{"compound": "CsLa₂CuSe₄", "space_group": "Cmcm, no. 63", "method": "HSE06 hybrid DFT", "calculated least direct gap [eV]": 1.86, "calculated band gap with spin-orbit coupling [eV]": 1.76}
{"compound": "Si₂Te", "space_group": "I-42m, no. 121", "system": "(310) slab", "method": "r²SCAN+rVV10", "surface energy [J/m2]": 0.67}
{"compound": "AgTa₂F₁₂", "space_group": "P-1, no. 2", "system": "double counting: following, kelvin: 600", "method": "r²SCAN+DMFT at 600 K, paramagnetic", "paramagnet's gap by DMFT [eV]": 4.9, "paramagnet's largest lasting local moment along one axis by DMFT [μB]": 0.92, "largest instantaneous local moment along one axis by DMFT [μB]": 0.96}
{"compound": "SrBi₂O₆", "space_group": "P-31m, no. 162", "method": "HSE06 hybrid DFT", "calculated band gap [eV]": 2.92, "lab value": "optical gap 2.0 eV (diffuse reflectance)"}
{"compound": "YSc₂N₃", "space_group": "C2/m, no. 12", "system": "(131) slab", "method": "r2SCAN meta-GGA", "surface energy [J/m2]": 1.20}
{"compound": "Ag₂ZnSiS₄", "space_group": "Pc, no. 7", "method": "HSE06 with spin-orbit coupling where it matters, at 300 K", "density-of-states mass of the holes in HSE06 [mₑ]": 1.05}
{"compound": "ZrNiSi", "space_group": "Pnma", "method": "r²SCAN+rVV10", "bulk modulus [GPa]": 177}
{"compound": "rutile SnO2", "space_group": "P42/mnm", "method": "r²SCAN for the defects, against the other code's G0W0 band edges", "p-type doping limit above G0W0's valence-band top [eV]": 1.01, "n-type doping limit below G0W0's conduction-band bottom [eV]": -2.48}
{"compound": "Ti3RhC2", "space_group": "P63/mmc", "method": "r2SCAN meta-GGA", "density [g/cm³]": 6.32, "energy above competing phases [meV/atom]": 50, "cohesive energy [eV/atom]": 6.67, "states at Fermi level [per eV per atom]": 0.31}
{"compound": "Pd₃Cu", "space_group": "I4/mmm, no. 139", "system": "(213) slab", "method": "r2SCAN meta-GGA", "work function [eV]": 4.95}
{"compound": "Co₂₄Pt₅", "space_group": "I-43m, no. 217", "system": "interstitial nitrogen atom", "method": "r2SCAN meta-GGA", "binding energy of one added N atom [eV]": -0.79, "volume that one added N atom takes up [Å³]": 6.1, "change of the cell's net moment with one N atom added [μB]": 0.38}
{"compound": "SrRuGe", "space_group": "P4/nmm, no. 129", "method": "r²SCAN+rVV10", "magnetic moment [μB/atom]": 0.00}
{"compound": "Rb₂Bi₃", "space_group": "Immm, no. 71", "method": "r2SCAN meta-GGA", "magnetic moment [μB/atom]": 0.00}
{"compound": "SiTe", "space_group": "R3m, no. 160", "method": "r²SCAN+rVV10", "bulk modulus [GPa]": 43}
{"compound": "α-NiS", "space_group": "P63/mmc", "method": "r2SCAN meta-GGA", "magnetic moment [μB/atom]": 0.00}
{"compound": "Mg2GaSbN4", "space_group": "Pc", "method": "r²SCAN+rVV10", "density [g/cm³]": 4.80, "energy above competing phases [meV/atom]": 7, "cohesive energy [eV/atom]": 4.21}
{"compound": "Na₂GeO₃", "space_group": "Cmc2₁, no. 36", "method": "r2SCAN meta-GGA", "formation energy [eV/atom]": -1.95}
{"compound": "AgCd2InS4", "space_group": "I-42m", "method": "DD-RSH-CAM with spin-orbit coupling", "calculated band gap [eV]": 2.28}
{"compound": "LiBaN", "space_group": "P4₂/mmc, no. 131", "system": "(100) slab", "method": "r2SCAN meta-GGA", "surface energy [J/m2]": 0.57}
{"compound": "Ni₂Sn", "space_group": "P6₃/mmc, no. 194", "system": "interstitial bromine atom", "method": "r2SCAN meta-GGA", "remark": "for that concentration alone, with the framework broken", "binding energy of one added Br atom [eV]": -0.92}
{"compound": "CaU2O6", "space_group": "Immm", "system": "(110) surface", "method": "r2SCAN meta-GGA", "ionization potential [eV]": 4.92}
{"compound": "ZrPdAs", "space_group": "Pmmn, no. 59", "method": "r2SCAN meta-GGA", "volume [Å³/atom]": 17.2, "lab value": "volume 16.72 Å³/atom (diffraction)"}
{"compound": "C15 UIr₂", "method": "r2SCAN meta-GGA", "bulk modulus [GPa]": 213}
{"compound": "ZnAu₂SiO₄", "space_group": "Pc, no. 7", "method": "r2SCAN meta-GGA", "density [g/cm³]": 8.12, "energy above competing phases [meV/atom]": 220, "cohesive energy [eV/atom]": 4.42}